DFT results

At the derived from HSE06, and from the study of a defect (r2SCAN, against HSE06's band edges) level, Zr-site Sc in monoclinic ZrO$_2$ in P2$_1$/c shows an impurity acceptor level depth, measured from the closest band edge of 0.88 eV.
According to r2SCAN+rVV10, CaLaGe in P6$_3$/mmc has a mass per unit volume of 5.12 g cm⁻³, an atomisation energy per atom of 4.14 eV/atom and a Fermi-level density of states of 0.682 per eV per atom.
At the r2SCAN level, TiCu$_2$ in Cmcm shows a formation energy per atom of -0.13 eV/atom.
At the HSE06 level, Ba(BF4)F in Pmn21 shows a calculated band-gap energy of 10.01 eV.
At the r2SCAN+rVV10 level, Sc$_5$O$_7$ in C2/m shows a shear modulus G of 98 GPa and a Young's modulus of 251 GPa.
According to derived from HSE06, and from the study of doping limits (r2SCAN, against HSE06's band edges), normal spinel MgAl$_2$O$_4$ has a doping-limit window width of 3.63 eV.
According to r2SCAN, an isolated Ir impurity in YZr$_4$N$_6$ in Cmcm has an Ir solution energy E$_{sol}$ of 2.76 eV, an enthalpy of solution of Ir at saturation of 2.83 eV and an Ir-induced volume change per dopant atom of -5.8 Å³.
According to r2SCAN, the La$_3$SbI$_3$(100) surface in I4$_1$32 (remark: on (100), next to La) has a DFT-r2SCAN reaction barrier for H$_2$ dissociation from the adsorbed molecular precursor of 0.69 eV, a dissociative adsorption barrier of gas-phase H$_2$ (r2SCAN) of 0.49 eV, a final-state energy for H$_2$ dissociation onto adjacent sites (r2SCAN) of -0.05 eV and an energy of the H$_2$ dissociation transition state with the r2SCAN functional of 0.49 eV.
According to HSEsol, CaMg7Hg8Cd16Se32 in P-42m has a net magnetic moment μ of 0.00 μB per atom.
At the r2SCAN level, the HfTiAl(11$\bar{2}$4) surface in P6$_3$/mmc shows a work function Φ of 3.93 eV.
According to HSE06, α-Ga$_4$GeO$_8$ has a calculated smallest valence-to-conduction band separation at the same k-point of 4.27 eV, a calculated band gap in the presence of spin-orbit coupling of 4.25 eV, a mass per unit volume of 5.64 g cm⁻³ and a formation energy with respect to competing phases of -5 meV atom⁻¹.
According to HSEsol, MgNb$_2$O$_6$ in Pbcn has a calculated band-gap energy of 5.30 eV. In the lab, it shows an optical gap of 4.2 eV (single crystal, 15 K, optical absorption edge).